Calculated properties

- Pb2TiTaO6 [P4/mmm]: GGA-PBEsol density of states within about 0.2 eV of the Fermi level 0.292 states/eV per atom
- SrMn$_{2}$SbBi [P3m1, no. 156]: r²SCAN magnetic moment 0.00 μB per atom
- ordered Cd$_{0.5}$Zn$_{0.5}$O [P$\bar{4}$m2, no. 115], +1% biaxial strain in the (100) plane: GGA-PBEsol volume 14.0 Å³ per atom
- AuCu9Ga2 [P3m1], -0.8% biaxial strain in the (0001) plane: GGA-PBE strain normal to the (0001) plane 0.813 %
- Pb$_{3}$SSe$_{2}$ [P$\bar{3}$m1, no. 164]: HSE06@PBE theoretical smallest direct gap 0.566 eV
- zinc-blende germanium carbide: GFN1-xTB (tight binding) volume 12.4 Å³ per atom
- Pb$_{3}$GeSn$_{2}$ [P3m1, no. 156]: SCAN density of states within about 0.2 eV of the Fermi level 0.178 states/eV per atom
- ordered Ga$_{0.75}$Al$_{0.25}$As [P$\bar{4}$m2, no. 115], +2% biaxial strain in the (001) plane: r²SCAN+D3(BJ) (remark: without LO-TO splitting) highest zone-center phonon 376 cm⁻¹
- LaCd$_{2}$ [P6/mmm, no. 191]: GGA-PBEsol (remark: without LO-TO splitting) highest zone-center phonon 137 cm⁻¹
- hexagonal cadmium selenide, +2% uniaxial strain along [0001]: GGA-PBE (remark: without LO-TO splitting) highest zone-center phonon 168 cm⁻¹
- ordered Hg$_{0.5}$Zn$_{0.5}$Te [P3m1, no. 156]: GGA-PBEsol lowest optical phonon at the zone centre (negative if imaginary) 22.08 cm⁻¹
- BaMg2Bi2 [P-3m1], -1.2% uniaxial strain along [0001]: PET-OMat-S (machine-learned potential) (remark: without LO-TO splitting) highest zone-center phonon 222 cm⁻¹
- TaSSe [P-6m2], at 1 GPa: PBE+D3(BJ) density of states within about 0.2 eV of the Fermi level 0.791 states/eV per atom
- InAlSe$_{3}$ [R3c, no. 161]: PBE0 (remark: doubtful: the step to a band edge, which was taken from another method's bands, may not hold here) theoretical smallest direct gap 1.565 eV
- Ag$_{5}$CuSb$_{2}$ [Pm, no. 6]: PET-MAD-S 1.6 (machine-learned potential) (remark: without LO-TO splitting) highest zone-center phonon 147 cm⁻¹
- epsilon-Cu$_{3}$Sn [Pmmn, no. 59], -3% uniaxial strain along [001], other dimensions held: PBE+D3(BJ) density of states within about 0.2 eV of the Fermi level 0.255 states/eV per atom
- NbCo$_{2}$Ni [P4/mmm, no. 123], on the lattice of NbCo2Al: RPBE (remark: doubtful: the run may have ended in a false, metastable or unconverged electronic or spin state) density of states within about 0.2 eV of the Fermi level 2.397 states/eV per atom, mean Fermi velocity 1.580 10⁵ m/s, largest spin moment on one atom 0.000 μB
- Ba2LaTaO6 [R-3]: HSE06@PBE theoretical smallest direct gap 5.668 eV
- HfIr$_{2}$NiSi$_{4}$ [Pm, no. 6], +0.8% biaxial strain in the (010) plane: MS2 density of states within about 0.2 eV of the Fermi level 0.511 states/eV per atom
- Li$_{2}$TaNbO$_{6}$ [R3, no. 146]: GGA-PBE (remark: doubtful: it includes the strain energy of another functional's geometry) formation energy -2.63 eV per atom
- In$_{2}$GeSiO$_{7}$ [Pm, no. 6]: GGA-PBE density 5.210 g/cm³, mean distance to the nearest neighbour 1.770 Å, lattice constant a 5.105 Å, lattice constant b 7.779 Å
- BaSrTiSnO6 [F-43m], -4.5% biaxial strain in the (001) plane, other dimensions held: LDA mean distance to the nearest neighbour 2.044 Å, shortest distance from Ba to its first shell of neighbours 2.684 Å, longest distance from Ba to its first shell of neighbours 2.748 Å
- Zn2HfSnO6 [R3]: GGA-PBE lowest optical phonon at the zone centre (negative if imaginary) 40.65 cm⁻¹
- WMoS$_{2}$Se$_{2}$ [P$\bar{6}$m2, no. 187], +1.2% biaxial strain in the (0001) plane: MACE-MPA-0+D3(BJ) (machine-learned potential) energy relative to the unstrained cell 4.727 meV/atom, mean in-plane stress, positive in tension 3.188 GPa
- Re$_{2}$Cr [P$\bar{3}$m1, no. 164], +2.4% biaxial strain in the (10-10) plane, other dimensions held: PET-MAD-S 1.6 (machine-learned potential) energy relative to the unstrained cell 32.15 meV/atom, mean in-plane stress, positive in tension 14.84 GPa
- Sb₂SSeTe [No. 160]: PBE+D3(BJ) lowest optical phonon at the zone centre (negative if imaginary) 49.97 cm⁻¹
- Hg$_{3}$AsSe$_{4}$I [P6$_{3}$mc, no. 186], +2.25% shear strain between [1-100] and [11-20]: HSE06@PBE theoretical band gap 1.86 eV; vs measured: unstrained Hg3AsSe4I (P63mc): band gap 2.13 eV (optical absorption)
- K$_{2}$AgBi [Cmcm, no. 63], -1.5% uniaxial strain along [100]: HSE06@PBE theoretical smallest direct gap 1.499 eV
- TaSbO$_{5}$ [Pm, no. 6]: GGA-PBE static dielectric constant 35.1
- InAl2As3 [Imm2], on the lattice of InAl2P3: GGA-PBEsol (remark: doubtful) static dielectric constant 11.9
- nitratine (sodium nitrate) [R$\bar{3}$c, no. 167], -3% biaxial strain in the (0001) plane: PBE+D3 lowest optical phonon at the zone centre (negative if imaginary) 29.12 cm⁻¹
- Pb8C5Ge3 [Pm], at 10 GPa: GGA-PBEsol density of states within about 0.4 eV of the Fermi level 0.334 states/eV per atom